formula; symmetry; system; theory; remark; result; expt.
Hf1 N1 Ti1; Cmmm; (010) slab, slab thickness = 3.8 Å; GGA-PBEsol; -; mean density of states in a window of roughly ±0.2 eV centred on EF 0.991 states/eV per atom; -
C2 Ti1 W1; P-6m2; -; MACE-MPA-0 (machine-learned potential); -; volume per atom 12 Å³ per atom; -
Na1 P1 Zn1; P4/nmm; (100) slab, slab thickness = 10.0 Å; PBE+D3; -; ionisation energy 3.6 eV; -
GaAlBiAs; I212121; -; GGA-PBEsol; -; mean nearest-neighbour (NN) distance of arsenic for a coordination number of 4 2.485 Å; -
InPN2; P3m1; sheet, 3 layers; LDA; doubtful; E_vac − EF 5.1 eV; -
Al1 Ga1 N4 Sc2; P4/mmm; -; GGA-PBE; doubtful; "mean clamped-ion dielectric constant 10.88; directionally averaged long-wavelength refractive index 3.298"; -
Ga1 Mg1 O4 Sc1; Imma; V_{Ga}^0, relative to the pure elements, supercell of 28 atoms; LDA; doubtful: it includes the strain energy of another functional's geometry; defect formation enthalpy ΔHf 9.6 eV; -
YAl2N3; P-3m1; neutral Y-on-Al antisite, 24-atom cell; GGA-PBEsol; -; "calculated largest energy gap near the Fermi level 0.486 eV; calculated gap between the highest occupied and lowest unoccupied levels 0.486 eV"; -
Si2CGe; P3m1; (11-20) surface, 6.8 Å film; r²SCAN; -; E_vac − E_CBM 4.3 eV; -
GaF3; R-3c; -; PET-MAD-S 1.6 (machine-learned potential); -; volume per atom 11 Å³ per atom; volume 11.77 Å³/atom (293 K, diffraction)
Si4 Ti1 Zr1; Amm2; (010) slab, slab thickness = 3.6 Å; GGA-PBEsol; -; E_vac − EF 4.4 eV; -
Al2 Nb1 Ru4 Ti1; R-3m; V_{Ru}^0 (next to 4 Al, 3 Nb and 1 Ti), relative to the pure elements, supercell of 32 atoms; MACE-MPA-0 (machine-learned potential); -; defect formation enthalpy ΔHf 2.2 eV; -
Ag1 Pb1 Y1; P-62m; -; GGA-PBE; -; "a 7.557 Å; lattice constant c 4.569 Å; density 8.905 g/cm^3; mean nearest-neighbour distance 3.010 Å; minimum interatomic distance 2.905 Å"; -
Bi1 I1 Te1; P6_3mc; Se_{I}, substitution level 1/8; r²SCAN+D3(BJ); doubtful: the moment doesn't fit the electron count, so bands are partly filled on this k-mesh; "total spin magnetic moment of the cell 0.891 μB; maximum spin magnetic moment on a single atom 0.212 μB"; -
211 MAX phase V2AlC; -; v_{Al}^0, relative to the pure elements, supercell of 32 atoms; r²SCAN; -; defect formation enthalpy ΔHf 3.2 eV; -
monoclinic ZrO2; P2_1/c; (010) slab, slab thickness = 10.5 Å; LDA; -; E_vac − E_CBM 1.8 eV; ZrO2 (phase not stated): electron affinity 2.5 eV
Fe3 Ni2; C2/m; -; AM05; doubtful: it includes the strain energy of another functional's geometry; formation enthalpy 0.0 eV/atom; -
Hf1 O4 Zr1; P2_1/m; (010) slab, slab thickness = 5.4 Å; LDA; doubtful: it includes the strain energy of another functional's geometry; surface energy per unit area 2.1 J/m2; -
NbSb2; C2/m; -; WC; doubtful: it includes the strain energy of another functional's geometry; formation enthalpy -0.3 eV/atom; -
Co2 Fe3 Mn3; P-4m2; Ni_{Fe} (next to 4 Fe and 4 Mn), 16.7% Ni-doped; GGA-PBEsol; -; "mean density of states in a window of roughly ±0.4 eV centred on EF 1.123 states/eV per atom; spin polarization around the Fermi energy 20.51 %; total spin magnetic moment of the cell 29.81 μB; maximum spin magnetic moment on a single atom 2.556 μB"; -
LiNbO3-type ZnTiO3; R3c; -; GGA-PBE; -; volume per atom 11 Å³ per atom; -
Hg2SeTe; R3m; (11-20) surface, 6.7 Å film; GGA-PBE; -; E_vac − E_CBM 4.3 eV; -
C4 Pd1 Pt1 Rb4; C2/m; (010) slab, slab thickness = 10.7 Å; GGA-PBEsol; -; E_vac − E_CBM 1.2 eV; -
Bi1 Sb3 Te6; Cm; V_{Sb}^0 (site 2 of 3), supercell of 30 atoms; r²SCAN+D3(BJ); -; "mean radial shift ⟨Δr⟩ of the defect's first neighbours (negative if inward) -0.007 Å; max. displacement of host atoms 0.122 Å"; -
Al1 Ga2 N3; P3m1; V_{Ga}^0 (site 4 of 4), supercell of 48 atoms; GGA-PBEsol; -; "mean radial shift ⟨Δr⟩ of the defect's first neighbours (negative if inward) 0.176 Å; max. displacement of host atoms 0.223 Å"; -
Fe1 Pd1; R-3m; Mn_{Fe}, substitution level 1/16; GGA-PBEsol; -; "mean density of states in a window of roughly ±0.4 eV centred on EF 0.950 states/eV per atom; spin polarization around the Fermi energy -58.87 %; total spin magnetic moment of the cell 51.02 μB; maximum spin magnetic moment on a single atom 3.519 μB"; -
Pd1 Pt1 S4 Se8 Ta4; -; two-dimensional crystal; GGA-PBE; -; "mean nearest-neighbour distance 2.488 Å; height difference Δz between the highest and lowest atoms 3.788 Å; a 6.710 Å; unit-cell edge length b 9.541 Å; mean nearest-neighbour (NN) distance of palladium for a coordination number of 4 2.448 Å; mean nearest-neighbour (NN) distance of platinum for a coordination number of 4 2.445 Å"; -
Co1 Mo1 Si1; F-43m; -; GGA-PBE; -; magnetic moment per atom 0.3 μB/atom; -
PbSbO2Cl; Cmcm; (100) surface, 11.4 Å film; GGA-PBE; -; E_vac − E_CBM 4.2 eV; -
Ba2LiOsO6; Fm-3m; Sb substituting for Os, 1 in 4; LDA; -; "a 8.022 Å; average distance from the dopant site to its 6 nearest neighbors 1.997 Å; change in average atomic volume 1.619 %"; -
full-Heusler Co2FeAl; -; (110) slab, slab thickness = 4.0 Å; GGA-PBE; -; magnetic moment per atom 1.2 μB/atom; -
Al4 As1 P3; Amm2; -; PET-OMat-S (machine-learned potential); -; volume per atom 22 Å³ per atom; -